Calculations on ordered Ge0.5Si0.5SSe [C2] (+1% axial strain in the [001] direction) with LDA yield a static relative permittivity of 10.
With PBEsol, we obtain for alpha-LiIO3 (+2% axial strain in the [0001] direction) a static relative permittivity of 9. Measurements on unstrained LiIO3 (P63) find a static permittivity of 6.6 (for longitudinal-wave transducer element).
With r²SCAN, we obtain for smithsonite (ZnCO3) [R-3c] (under biaxial strain of +1.6% in the (0001) plane) a static relative permittivity of 10. Measurements on unstrained ZnCO3 (smithsonite, R-3c) find a static permittivity of 9.5.
With PBE, we obtain for ordered AlP0.5As0.25Sb0.25 [Pmm2] (+1.5% axial strain in the [100] direction) (remark: doubtful) a static relative permittivity of 12.
With PBEsol, we obtain for anatase (TiO2) (under +4.5% shear between [100] and [001]) (remark: doubtful: differences from other cells or methods may come from unequal k-meshes, smearings or other settings) a static relative permittivity of 48. As measured, unstrained TiO2 (anatase, I41/amd) has a static permittivity of 31.
Calculations on α-Li3N (under biaxial strain of +2% in the (0001) plane) with r²SCAN yield a static relative permittivity of 11. When unstrained Li3N (P6/mmm) is measured, the static permittivity is 6 (along c, infrared reflectivity).
Calculations on ordered AlP0.5As0.5 [P-4m2] (under +1.5% shear between [100] and [001]) with PBE yield a static relative permittivity of 11.
Calculations on olivine Mg2SiO4 (under 1.5 GPa) with PBEsol yield a static relative permittivity of 7. In experiments on Mg2SiO4 (forsterite, Pnma) at ambient pressure, the static permittivity is 6.2 (at 1 MHz).
Calculations on 4H-SiC [P63mc] (under biaxial strain of -1% in the (0001) plane) with PBE yield a static relative permittivity of 10. In experiments on unstrained SiC (4H, P63mc), the static permittivity is 9.7 (300 K).
Calculations on ordered W0.75Mo0.25S2 [P-6m2] with PBE+D3(BJ) yield a static relative permittivity of 12.
With PBE, we obtain for α-quartz GeO2 a static relative permittivity of 6. In experiments on GeO2 (phase not stated), the static permittivity is 7.44 (in the basal plane, 298 K, infrared).
Calculations on alpha-B (under +1.2% shear between [1-100] and [0001]) with PBEsol yield a static relative permittivity of 10. Measurements on unstrained B (β-B, R-3m) find a static permittivity of 13 (at 0.5 MHz).
Calculations on Cs2IBr [Fm-3m] with PBEsol yield a static relative permittivity of 9.
With PBEsol, we obtain for Li2GeMoO6 [R-3] (under +3% shear between [11-20] and [1-100]) a static relative permittivity of 48.
With PBEsol, we obtain for ZrSiO4 [I-4m2] a static relative permittivity of 18. In the lab, ZrSiO4 (zircon, I41/amd) shows a static permittivity of 12 (ceramic, approximate value).
Calculations on double perovskite Ba2MgWO6 (-1.5% axial strain in the [001] direction) with PBE yield a static relative permittivity of 23. In the lab, unstrained Ba2MgWO6 (perovskite, Fm-3m) shows a static permittivity of 20 (ceramic, microwave frequency).
With PBEsol, we obtain for ScTaO4 [Pc] (under 6 GPa) a static relative permittivity of 21.
With PBEsol, we obtain for ordered Sc0.5In0.5N [R-3m] a static relative permittivity of 43.
Calculations on cubic perovskite RbCdF3 (under +0.75% shear between [001] and [110]) with PBEsol yield a static relative permittivity of 18.
With PBE, we obtain for Sr2SnTiO6 [P4mm] a static relative permittivity of 45.
With PBEsol, we obtain for ordered Cs0.5Na0.5F [R-3m] a static relative permittivity of 10.
With PBEsol, we obtain for CsCl-type CsI [Pm-3m] a static relative permittivity of 8. As measured, it has a static permittivity of 6.59.
Calculations on matlockite PbFCl (under biaxial strain of -3% in the (100) plane) with PBEsol yield a static relative permittivity of 33.
Calculations on ScAlN2 [Pna21] with PBEsol yield a static relative permittivity of 14.
With PBEsol, we obtain for ordered ScIn0.5Ga0.5O3 [R3] a static relative permittivity of 17.
Calculations on trigonal Se (ε_biax = -3.6% in the (10-10) plane, all other strains zero) with PBE+D3(BJ) (remark: doubtful) yield a static relative permittivity of 34. Experimentally, unstrained Se (hexagonal, P3121) has a static permittivity of 8.5 (300 K).
With PBE, we obtain for antifluorite Li2O (ε_biax = +3.6% in the (001) plane, all other strains zero) a static relative permittivity of 9. Experimentally, unstrained Li2O (Fm-3m) has a static permittivity of 6 (at 7-15 GHz, before irradiation, microwave cavity perturbation).
Calculations on α-CsCl (under biaxial strain of +1.5% in the (110) plane) with LDA yield a static relative permittivity of 8. Measurements on unstrained CsCl (Pm-3m) find a static permittivity of 6.968 (300 K).
With PBE, we obtain for ordered Ti0.25Hf0.75O2 [C2/m] a static relative permittivity of 113.
Calculations on rhombohedral SbI3 [R-3] (+1% biaxial strain in the (0001) plane) with PBE+D3(BJ) yield a static relative permittivity of 16. Measurements on unstrained SbI3 (R-3) find a static permittivity of 9.1 (at 375 MHz).
Calculations on CaF2 [Fm-3m] (ε_biax = +1% in the (111) plane, all other strains zero) with r²SCAN yield a static relative permittivity of 8. Measurements on unstrained CaF2 (fluorite, Fm-3m) find a static permittivity of 6.76 (at 1 MHz).
With PBE, we obtain for SrB2SnO6 [R-3] (at the lattice parameters of CaB2SnO6) a static relative permittivity of 10.